Formula & Symmetry & Method & Remark & Energy of formation [eV per atom] & experiment \\
\hline
HgGa4As4Se & R3m & LDA & doubtful: it includes the strain energy of another functional's geometry & -0.29 & - \\
CsRbTl2Hg2S4 & P2 & N12 & - & -0.47 & - \\
SrLaNi2N2 & P-4m2 & LDA & doubtful: it includes the strain energy of another functional's geometry & -0.93 & - \\
BeHg$_3$SeTe$_3$ & R3m, #160 & GGA-PBEsol & - & -0.15 & - \\
AgY & P6$_3$/mmc, #194 & LDA & doubtful: it includes the strain energy of another functional's geometry & -0.09 & AgY (Pm-3m): formation enthalpy = -53.6 kJ/mol \\
O$_4$SiTi & Pmc2$_1$, #26 & WC & doubtful: it includes the strain energy of another functional's geometry & -2.86 & - \\
LaP$_2$Zn$_2$ & I4/mmm, #139 & LDA & - & -0.69 & - \\
ordered InP$_{0.25}$Sb$_{0.75}$ & R3m, #160 & PET-OMAD-S (machine-learned potential) & - & -0.07 & - \\
Hf$_2$S$_4$Se$_2$Zr & P3m1, #156 & vdW-DF-C09 & doubtful: it includes the strain energy of another functional's geometry & -1.70 & - \\
ordered Sr$_{0.5}$Ca$_{0.5}$AgP & P-3m1, #164 & GGA-PBEsol & - & -0.79 & - \\
Cd$_2$GaNaSSe$_3$ & Cm, #8 & GGA-PBEsol & - & -0.71 & - \\
Al$_2$AsGa$_3$N$_4$ & Cm, #8 & r²SCAN & - & -0.77 & - \\
CaO$_6$WZn$_2$ & R3, #146 & r2SCAN+D3(BJ) & - & -2.28 & - \\
Zr2AgIn & Cmmm & GGA-PBEsol & - & -0.24 & - \\
Na$_2$P$_2$Si & Ibam, #72 & MACE-MPA-0 (machine-learned potential) & - & -0.42 & - \\
Rh3Ni & P-6m2 & PET-OMat-S (machine-learned potential) & not the ground state & 0.07 & - \\